Calculated properties

trigonal PtAgNaF₆ [P312] was studied in r2SCAN+rVV10, where its calculated Eg equals 2.08 eV.
tetragonal TiPbO₃ (-3.6% uniaxial strain along [100]) was studied in WC, where its calculated Eg equals 1.82 eV.
NbWSbP [Imm2] (on the lattice of NbWAsP) was studied in HSE06, where its calculated Eg equals 0.00 eV.
rhombohedral Ta₂SiC [R-3m] was studied in HSE06, where its calculated Eg equals 0.00 eV.
hexagonal ZnCo₃ [P-6m2] was studied in optB86b-vdW, where its calculated Eg equals 0.00 eV.
monoclinic RuCo₂VTa₂ [C2/m] was studied in HSEsol, where its calculated Eg equals 0.00 eV.
L21 AlCu₂Ti (-1.5% uniaxial strain along [110]) was studied in HISS, where its calculated Eg equals 0.00 eV.
Cd4Zn3S6Se [R3m] was studied in r2SCAN0, where its calculated Eg equals 2.70 eV.
Within MS-B86bl, Cu2In [Cmcm] (+1.5% biaxial strain in the (001) plane) is found to have a calculated Eg of 0.00 eV.
Within LDA, tetragonal FeCrV₄ [P4/mmm] (+2% biaxial strain in the (001) plane, other dimensions held) is found to have a calculated Eg of 0.00 eV.
CdAl2SeTe3 [P1] (+1.5% uniaxial strain along [010]) was studied in HSE06, where its calculated Eg equals 2.46 eV.
orthorhombic IF₅ [Cmc2₁] was studied in B3PW91, where its calculated Eg equals 6.66 eV.
tetragonal Ga₂TiMg [P4/mmm] was studied in LDA, where its calculated Eg equals 0.00 eV.
Within r²SCAN, orthorhombic ordered Ga₀.₂Al₀.₈N [Immm] (-1.5% uniaxial strain along [010]) is found to have a calculated Eg of 3.87 eV.
Within HSE06, tetragonal CuLaSc₂ [P4mm] is found to have a calculated Eg of 0.00 eV.
2H-Si₀.₅Ge₀.₅ (at 1 GPa) was studied in r2SCANh, where its calculated Eg equals 1.07 eV. Experimentally, Si0.5Ge0.5 (alloy, amorphous) has an optical gap of 1.45 eV (film, hydrogenated a-Si,Ge:H, about 50 at.% Ge, glow discharge, Tauc plot).
hexagonal InZnTi₄O₂ [P-6m2] was studied in PBEsol, where its calculated Eg equals 0.00 eV.
monoclinic AlNaSe₂ [C2/c] (+0.8% biaxial strain in the (001) plane) was studied in HSE06, where its calculated Eg equals 3.59 eV.
monoclinic SnCdK₂S₄ [C2] (+1.6% uniaxial strain along [010], other dimensions held) was studied in RS-DDH, where its calculated Eg equals 3.58 eV. Experimentally, unstrained SnCdK2S4 (monoclinic) has a band gap of 2.2 eV.
Within PBEsol, cubic V₃Sb [Pm-3n] (on the lattice of V3Ge) is found to have a calculated Eg of 0.00 eV. As measured, unstrained V3Sb (A15, Pm-3n) has a band gap of 0 eV (a metal, no gap).
orthorhombic CaHN [Ama2] was studied in HSE06, where its calculated Eg equals 3.61 eV.
chalcopyrite AlAgSe₂ was studied in TASK, where its calculated Eg equals 2.79 eV. As measured, AlAgSe2 (I-42d) has a band gap of 2.55 eV.
tetragonal CuNiRu [P4mm] was studied in r²SCAN, where its calculated Eg equals 0.00 eV.
α-PbO2-type SnO₂ was studied in DD-RSH-CAM, where its calculated Eg equals 4.46 eV. Experimentally, SnO2 (Pbcn) has a band gap of 3.74 eV (film, optical transmission).
rhombohedral SnNiF₆ [R-3] (at 2.5 GPa) was studied in HSE06, where its calculated Eg equals 5.39 eV.
Within GLLB-SC, rhombohedral HfMgN₂ [R-3m] (-1.5% uniaxial strain along [0001]) is found to have a calculated Eg of 2.74 eV.
Within PBEsol+D3, trigonal AlRbAsH [P3m1] is found to have a calculated Eg of 1.98 eV.
Within DSH, trigonal ordered Cd₀.₅Zn₀.₅S₀.₅Se₀.₅ [P3m1] is found to have a calculated Eg of 2.32 eV. When Cd0.5Zn0.5S0.5Se0.5 (wurtzite, P63mc) is measured, the band gap is 2.45 eV (film, 300 K, optical transmission).
trigonal ZrAs₂O₆F₂ [P-3m1] (at 6 GPa) was studied in GW (G₀W₀@HSE06), where its calculated Eg equals 6.98 eV.
Ca2MgTe3 [Cmcm] was studied in HSE06, where its calculated Eg equals 2.67 eV.
Within LAK, monoclinic ordered Ga₀.₂₅Sc₀.₂₅In₀.₅N [Cm] is found to have a calculated Eg of 1.95 eV.
tetragonal Ni₂TiSi₂ [P4/mbm] (on the lattice of MoNi2Si2) was studied in r²SCAN, where its calculated Eg equals 0.00 eV.